Calculated properties

In3Lu (Pm-3m, #221)
functional: rev-vdW-DF2
volume: 23.9 Å³/atom
lab value: volume 23.59 Å³/atom (diffraction)

Al2Ge2Te5 (P-3m1, #164), P = 1 GPa
functional: LDA
volume: 24.9 Å³/atom

CuGaOTe (P3m1, #156), P = 1.5 GPa
functional: PBE+U
volume: 18.7 Å³/atom

titania(B), under uniaxial strain of -0.75% in the [010] direction
functional: GGA-PBEsol
volume: 11.8 Å³/atom
lab value: unstrained TiO2 (P42/mnm): volume 10.39 Å³/atom (diffraction)

F4Li2Mn (Cmmm, #65), (001) biaxial strain, ε = +2%
functional: GGA-PBEsol
volume: 11.4 Å³/atom

GeO8PbSiZr (P2, #3)
functional: GGA-PBEsol
volume: 10.7 Å³/atom

Ag2BLiN2 (I4/mmm, #139)
functional: GGA-PBEsol
volume: 13.6 Å³/atom

ordered W0.5Mo0.5Zn6 (R-3m, #166), (0001) biaxial strain, ε = -3%
functional: MACE-MPA-0 (machine-learned potential)
volume: 15.6 Å³/atom

ordered In0.2Ga0.8P (I-4m2, #119)
functional: revPBE
volume: 22.3 Å³/atom

Al3Zn (Pm-3m, #221)
functional: SevenNet-l3i5 (machine-learned potential)
volume: 16.2 Å³/atom

AlBiO6Sc2 (P-6m2, #187)
functional: GGA-PBEsol
volume: 12.8 Å³/atom

CMn2Zr4 (Fd-3m, #227)
functional: GGA-PBE
volume: 17.1 Å³/atom

N8Si3Zr3 (Pm, #6)
functional: GGA-PBE
volume: 13.8 Å³/atom

AgLuSe2 (P212121, #19)
functional: r²SCAN
volume: 24.0 Å³/atom

ZrO2 (P42/nmc)
functional: optB88-vdW
volume: 11.5 Å³/atom
lab value: volume 11.13 Å³/atom (diffraction)

ordered Ge0.75Si0.25 (P-6m2, #187)
functional: PET-MAD-S 1.6 (machine-learned potential)
volume: 22.2 Å³/atom

Al4Cu (R-3m, #166)
functional: BLYP
volume: 16.3 Å³/atom

FeSi-type cobalt monosilicide
functional: GGA-PBE
volume: 10.9 Å³/atom

ordered W0.5Mo0.5N (P-3m1, #164), P = 4 GPa
functional: GGA-PBE
volume: 10.0 Å³/atom

ZrTaCN (R3m)
functional: LDA
volume: 11.3 Å³/atom

Mo3S8Sn (P-6m2, #187)
functional: LDA
volume: 17.9 Å³/atom

ordered W0.5Mo0.5B2 (R-3m, #166), (10-10) biaxial strain, ε = +1.5%
functional: GGA-PBEsol
volume: 9.2 Å³/atom

MnCu2In (Fm-3m)
functional: LDA
volume: 13.8 Å³/atom
lab value: volume 14.80 Å³/atom (diffraction)

LiNbO3-type zinc metagermanate (R3c, #161), (0001) biaxial strain, ε = +2%
functional: PBE+D3
volume: 10.2 Å³/atom